Calculated properties

Task: estimate the HSE result for C2Si3 (Imma, no. 74) (at 1.5 GPa).
Answer: theoretical energy band gap 0.0 eV

Task: estimate the HSE result for BaIrGeO6 (P312, no. 149) (remark: doubtful).
Answer: theoretical energy band gap 1.1 eV

Q: What does r2SCAN+SOC give for 2H-niobium diselenide (+4.5% uniaxial strain along [1-100], other dimensions held)?
A: The theoretical energy band gap is 0.0 eV.
When unstrained NbSe2 (2H, P63/mmc) is measured, the band gap is 0 eV (a metal, no gap).

Q: What does PBE0@PBE give for WTeO6 (P6/mmm) (-1.2% biaxial strain in the (11-20) plane)?
A: The theoretical energy band gap is 2.9 eV.

Task: estimate the GGA-PBEsol result for ordered InP0.2Sb0.8 (Cmmm, no. 65) (at 3 GPa).
Answer: theoretical energy band gap 0.0 eV

Task: estimate the HISS result for Pt5Ni2 (I4/mmm, no. 139) (+0.5% uniaxial strain along [110]).
Answer: theoretical energy band gap 0.0 eV

Q: What does r²SCAN give for Ag7Cu (Fm-3m, no. 225)?
A: The theoretical energy band gap is 0.0 eV.

Q: What does DD-r2SCANH give for C4H5BrIN3 (P-1, no. 2)?
A: The theoretical energy band gap is 4.3 eV.

Task: estimate the GW (G0W0 from r2SCAN) result for mercurous iodide (I4/mmm, no. 139).
Answer: theoretical energy band gap 3.0 eV
Experiment gives HgI (I4/mmm) a band gap of 2.37 eV (at 300 K, by optical absorption, on a single crystal).

Task: estimate the HSE result for CsBaHgBi (F-43m, no. 216).
Answer: theoretical energy band gap 1.0 eV

Task: estimate the GGA-PBEsol result for Sc4AsSe3 (Cmmm) (+3% uniaxial strain along [010]).
Answer: theoretical energy band gap 0.0 eV

Q: What does DD-r2SCANH give for C4H4N2O3 (P-1)?
A: The theoretical energy band gap is 5.4 eV.

Q: What does rVV10 give for C5H5Br5 (P21/c, no. 14)?
A: The theoretical energy band gap is 3.2 eV.

Task: estimate the HISS+SOC result for TlZn2I5 (C2) (on the lattice of CsZn2I5).
Answer: theoretical energy band gap 3.7 eV

Task: estimate the r2SCANh result for KAuCdS2 (P2/c) (+1% uniaxial strain along [100], other dimensions held).
Answer: theoretical energy band gap 2.9 eV

Task: estimate the rMS-RPBEl result for C9Fe3O9Te2 (P-1, no. 2) (at 0.5 GPa).
Answer: theoretical energy band gap 1.9 eV

Task: estimate the GW (G0W0 from PBE) result for tetragonal perovskite BTO (+1.2% uniaxial strain along [110]).
Answer: theoretical energy band gap 3.3 eV
When unstrained BaTiO3 (perovskite, P4mm) is measured, the band gap is 3.3 eV (approximate).

Q: What does HSEsol+SOC give for Ti3MoCo2Si3 (Amm2, no. 38) (-2% biaxial strain in the (001) plane)?
A: The theoretical energy band gap is 0.0 eV.

Task: estimate the LDA result for TlPbI2Br (Pmmm) (at 2 GPa).
Answer: theoretical energy band gap 0.4 eV

Q: What does N12-SX give for Tl2CdTe2 (P21/m, no. 11)?
A: The theoretical energy band gap is 0.5 eV.

Q: What does MVS give for Li4Sr4Bi3Sb (I4mm, no. 107) (+1.5% uniaxial strain along [100])?
A: The theoretical energy band gap is 1.4 eV.

Q: What does HSE give for SbInF6 (R-3, no. 148) (-2.25% biaxial strain in the (0001) plane, other dimensions held) (remark: doubtful: it relaxed to a cell whose proportions differ from the given one's by over 8%)?
A: The theoretical energy band gap is 4.3 eV.

Task: estimate the GGA-PBEsol result for Y3Co (Cmcm, no. 63).
Answer: theoretical energy band gap 0.0 eV
When Y3Co (Pnma) is measured, the band gap is 0 eV (a metal, no gap).

Q: What does TM give for Mg2SnZnO4 (P2/m, no. 10) (at 16 GPa)?
A: The theoretical energy band gap is 0.0 eV.